First-principles data

r2SCAN+SOC run on cadmium indium selenide (I-42m) finished: atomic volume = 29.1 A^3/atom
DFT-HSE06 run on Pt3GeSi2 (C222) (remark: doubtful) finished: atomic volume = 16.0 A^3/atom
DFT-HSE06 run on TaVPt6 (Cmmm), (001) biaxial strain, ε = +2.4% finished: atomic volume = 15.6 A^3/atom
r2SCAN+rVV10 run on Li2PdIn (F-43m) finished: atomic volume = 15.9 A^3/atom
MACE-MPA-0 (machine-learned potential) run on Ag3Al2GaO6 (C2/m) finished: atomic volume = 11.8 A^3/atom
DFT-r2SCAN run on WAlS4 (Cmmm) finished: atomic volume = 19.0 A^3/atom
SG4 run on Mg4IrAuIn2 (P-6m2) finished: atomic volume = 19.8 A^3/atom
BLYP run on Ag3AsSe4 (P-43m), (111) biaxial strain, ε = -0.8% finished: atomic volume = 29.5 A^3/atom
DFT-PBEsol run on AgHg2GaSe2S2 (Cm) finished: atomic volume = 24.7 A^3/atom
DFT-PBEsol run on Pt2CuIn (I4/mmm) finished: atomic volume = 15.2 A^3/atom
DFT-PBEsol run on PtIr2Cu3 (P-6m2), (0001) biaxial strain, ε = +1.5% finished: atomic volume = 13.4 A^3/atom
DFT-r2SCAN run on Co6Zn3SiGe2 (Cmmm) finished: atomic volume = 11.2 A^3/atom
SevenNet-l3i5 (machine-learned potential) run on lutetium niobate (C2/m) finished: atomic volume = 15.1 A^3/atom
DFT-HSE06 run on InB4NAs4 (R3m), (10-10) biaxial strain, ε = -1.2% finished: atomic volume = 13.8 A^3/atom
DFT (LDA) run on SrAg5 (P6/mmm) finished: atomic volume = 20.0 A^3/atom; vs observed: volume = 21.47 Å³/atom (diffraction)
PET-OMat-S (machine-learned potential) run on Fe6Pt4NiPd (I4/mmm) finished: atomic volume = 13.5 A^3/atom